According to PBE0@PBE, K2Sn2Se5 (C2/c) (+1% biaxial strain in the (010) plane) has a theoretical band gap of 2.24 eV.
According to PW91, CsNaCl2 (R-3m, #166) (biaxially strained by +3% in the (0001) plane) has a theoretical smallest direct gap of 4.530 eV.
According to DFT-PBEsol, an isolated sheet of MoReSe4 (remark: doubtful: it includes the strain energy of another functional's geometry) has a formation energy of -0.41 eV per atom.
At the SevenNet-0 (machine-learned potential) level, BaSnHf2O6 (Pmm2, #25) shows a shear modulus (Hill average) of 66.46 GPa, a Young's modulus (Hill average) of 170.6 GPa, a Poisson's ratio (Hill average) of 0.283, a longitudinal speed of sound in a polycrystal of 5.249 km/s, a transverse speed of sound in a polycrystal of 2.887 km/s and an elastic Debye temperature of 390.5 K.
At the PET-OMAD-S+D3(BJ) (machine-learned potential) level, InGa2As3 (P3m1, #156) shows a lowest optical phonon at the zone centre (negative if imaginary) of 37.45 cm⁻¹.
According to DFT-PBEsol, GeSiO4 (P2) (on the lattice of SnSiO4) has a theoretical smallest direct gap of 3.502 eV.
At the HSE06@PBE level, In2GaAlO6 (R3) shows a theoretical band gap of 3.79 eV.
At the DFT-r2SCAN level, cubic perovskite SrSnO3 (remark: doubtful: it includes the strain energy of another functional's geometry) shows a formation energy of -2.51 eV per atom.
At the MACE-MPA-0 (machine-learned potential) level, cuprite Cu2O (biaxially strained by +1.2% in the (001) plane) shows a volume of 13.2 Å³ per atom. Experimentally, unstrained Cu2O (Pn-3m) has a volume of 12.97 Å³/atom (diffraction).
According to MACE-MPA-0 (machine-learned potential), ZrP2 (Pnma, #62) has a volume of 16.2 Å³ per atom. In the lab, it shows a volume of 16.69 Å³/atom (diffraction).
According to HSE06@PBE, InGaSTe (Pmn21, #31) (under uniaxial strain of -1.5% in the [100] direction) has a theoretical smallest direct gap of 1.686 eV.
At the DFT-PBE level, Sc3Mn2Cu4Si6 (Immm, #71) shows a volume of 14.8 Å³ per atom.
At the DFT (LDA) level, TaWSe3Te (P3m1, #156) shows a density of states within about 0.2 eV of the Fermi level of 0.599 states/eV per atom.
According to vdW-DF-cx, Sn2GeSiO8 (I-4, #82) (remark: doubtful) has a hole mass (harmonic mean over directions) of 6.914 m_e.
At the DFT-r2SCAN level, MgAg6Zn (P4/mmm, #123) shows a lattice constant a of 4.113 Å, a lattice constant c of 8.016 Å, a density of 9.024 g/cm³ and a mean distance to the nearest neighbour of 2.856 Å.
At the DFT-PBEsol level, Eu6ZnIn (P-6m2, #187) shows a magnetic moment of 5.54 μB per atom.